DFT-r2SCAN predicts that CaHPZn [No. 186] has a mh* (harmonic average over directions) of 0.415 m_0. Measurements on SiO2 (P42/mnm) find an optical gap of 8.75 eV (single crystal, 290 K, optical absorption threshold). DFT-PBEsol gives beta-cristobalite silica [No. 122] a calculated lowest direct bandgap of 5.799 eV. mBJ gives Mg3BN3 [P4/mmm] (+1% biaxial strain in the (001) plane) an onset of the high-absorption region (α ≥ 10/μm) of 4.400 eV, a reflectivity R(λ = 589 nm) of 11.84 %, a real part of the complex refractive index at 589 nm of 2.049, an extinction coefficient κ (λ = 589 nm) of 0.033, a real part of the complex refractive index at 193 nm of 2.322 and an extinction coefficient κ (λ = 193 nm) of 0.525. r²SCAN+D3(BJ) predicts that double perovskite La2LiNbO6 has a volume of 13 Å³/atom. PET-OMat-S (machine-learned potential) gives CuGeHf [No. 194] a volume of 16 Å³/atom. PBEsol+SOC predicts that Ir4Cu [I4/m] has an electronic DOS in a window of about ±0.2 eV centered on the Fermi energy of 0.938 states/eV per atom. DFT-r2SCAN predicts that CuNi2Sn4 [No. 166] ((0001) in-plane biaxial strain of +2%, no out-of-plane cell relaxation) has an average nearest-neighbor distance of 2.601 Å, a minimum first-shell coordination distance d_min of Cu of 2.504 Å and a longest Cu–neighbour distance in the first coordination sphere of 2.798 Å. PET-OMAD-S (machine-learned potential) predicts that N4TaZr4 [No. 87] has a volume of 13 Å³/atom. DFT-PBEsol gives NbPdNi2Si4 [Pm] an electronic DOS in a window of about ±0.2 eV centered on the Fermi energy of 0.360 states/eV per atom. DFT-r2SCAN predicts that CoIrLaO6 [No. 149] (pressure: 8 GPa) has a volume of 12 Å³/atom. vdW-DF-cx gives PtSe2Te2V [No. 164] (lattice parameters set to TaPtSe2Te2 values) an electronic DOS in a window of about ±0.2 eV centered on the Fermi energy of 0.503 states/eV per atom, a spin polarization ratio near the Fermi energy of 54.53 % and a largest local magnetic moment (spin contribution) of 1.216 μ_B. r²SCAN+D3(BJ) predicts that C14H4S12 [No. 2] (remark: doubtful) has a mh* (harmonic average over directions) of 1.478 m_0. DFT (LDA) predicts that ordered Hf0.5Zr0.5S1.25Se0.75 [No. 6] has a mh* (harmonic average over directions) of 0.257 m_0. PET-OMAD-S+D3(BJ) (machine-learned potential) predicts that ordered Mg0.25Cd0.75Se0.75Te0.25 [No. 156] has a volume of 28 Å³/atom. Experimentally, AlCu (C2/m) has a formation enthalpy of -9.8 kcal/mol, or -0.212 eV/atom (298 K). N12 predicts that AlCu [No. 187] (remark: doubtful: it relaxed to a cell whose proportions differ from the given one's by over 8%) has a formation energy of 0.1 eV/atom. vdW-DF3-opt2 gives BaFScSi [No. 129] a volume of 25 Å³/atom. SevenNet-0 (machine-learned potential) predicts that terbium(III) oxide [No. 164] (+1% biaxial strain parallel to (0001)) has an elastic strain energy of 2.213 meV per atom and an average in-plane stress (tensile positive) of 2.495 GPa. When BaZrO3 (Pm-3m) is measured, the volume is 14.73 Å³/atom (diffraction). DFT-PBEsol predicts that BaZrO3 [R-3] has a volume of 16 Å³/atom. DFT-PBEsol gives FeMn3Pt4 [No. 123] (lattice parameters set to Mn3FeCo4 values) a magnetic moment of 1.4 μ_B/atom. DFT-r2SCAN predicts that As4Ga6InP3 [No. 160] (+1% biaxial strain parallel to (0001)) has a mh* (harmonic average over directions) of 0.173 m_0, an elastic strain energy of 2.294 meV per atom and an average in-plane stress (tensile positive) of 1.698 GPa. r²SCAN+rVV10 gives RhRu7 [No. 187] a calculated band-gap energy of 0.0 eV. SevenNet-l3i5 (machine-learned potential) gives Mg2N4SiTi [No. 26] a volume of 12 Å³/atom. LAK predicts that YSc3O6 [R-3] has a formation energy of -3.8 eV/atom. SevenNet-l3i5 (machine-learned potential) predicts that MnTa5 [No. 65] (-4.5% biaxial strain parallel to (001)) has a volume of 17 Å³/atom.